crystal & symmetry & system & experimental value & method & remark & magnetization M [Bohr magnetons per atom] \\
\hline
Fe$_{2}$CoPt$_{2}$Ni & P4mm & - & - & r2SCAN+rVV10 & - & 1.62 \\
cubic perovskite BaVO$_{3}$ & - & - & - & r²SCAN & - & 0.20 \\
Fe$_{2}$CoPd & P$\bar{6}$m2 & using the Fe$_{2}$CoNi cell parameters & - & DFT-LDA & - & 0.45 \\
K2NiF4-type La$_{2}$NiO$_{4}$ & - & under biaxial strain of +2% in the (001) plane & - & rVV10 & - & 0.22 \\
WTi$_{2}$O$_{6}$ & C2 & - & - & GGA-PBEsol & - & 0.14 \\
Fe$_{5}$PdNi$_{6}$ & Cmmm & -1.5% [100] uniaxial strain & - & r²SCAN & - & 1.56 \\
V2RuNi2Si4 & P3m1 & - & - & GGA-PBEsol & - & 0.10 \\
HfV$_{2}$N & Cmmm & using the HfTi$_{2}$N cell parameters & - & BLYP & - & 0.11 \\
FeBi$_{3}$O$_{7}$ & C222$_{1}$ & - & - & GGA-PBEsol & not the ground state & 0.26 \\
FeAu$_{9}$Cu$_{2}$ & P4/mmm & using the FePt$_{9}$Cu$_{2}$ cell parameters & - & GGA-PBEsol & - & 0.25 \\
L12 Fe$_{3}$Pt & Pm$\bar{3}$m & biaxially strained by +1% in the (111) plane, cell otherwise fixed & unstrained Fe0.75Pt0.25 (Pm-3m): saturation moment per atom 2.15 μB & LAK & - & 2.37 \\
Mn2Fe2Pt4Ni5 & Cm & - & - & GGA-PBEsol & - & 1.29 \\
CrSn$_{2}$O$_{6}$ & P4$_{2}$/mnm & -2.4% [110] uniaxial strain & - & GGA-PBEsol & - & 0.22 \\
EuMnAlIn$_{2}$ & P4/mmm & - & - & GGA-PBEsol & - & 1.40 \\
HoKSe2 & R-3m & - & - & GGA-PBEsol & - & 1.00 \\
MnNiZn2 & I4/mmm & at 3 GPa & - & HISS & doubtful: it relaxed to a cell whose proportions differ from the given one's by over 8% & 1.17 \\
MnRh$_{2}$Cu$_{6}$ & C2/m & - & - & HSE & - & 0.53 \\
W2MnPtNi2 & P4mm & -1.6% biaxial strain in the (100) plane & - & GGA-PBEsol & - & 0.00 \\
Mn2FePd6 & Fmmm & - & - & GGA-PBEsol & not the ground state & 1.39 \\
V$_{2}$Sn$_{3}$SSe$_{9}$ & P3m1 & using the Ta$_{2}$Sn$_{3}$SSe$_{9}$ cell parameters & - & GGA-PBEsol & - & 0.14 \\
Ru$_{4}$CoNi$_{3}$ & Imm2 & - & - & vdW-DF & - & 0.13 \\
Ir$_{3}$Co & I4/mmm & +2% [001] uniaxial strain & - & HSE & - & 0.68 \\
Co3NiAl6 & Amm2 & on the lattice of Ru3NiAl6 & - & GGA-PBEsol & - & 0.12 \\
Co$_{3}$GaAl$_{2}$In & C2/m & under biaxial strain of -4.5% in the (001) plane & - & DFT-LDA & - & 0.05 \\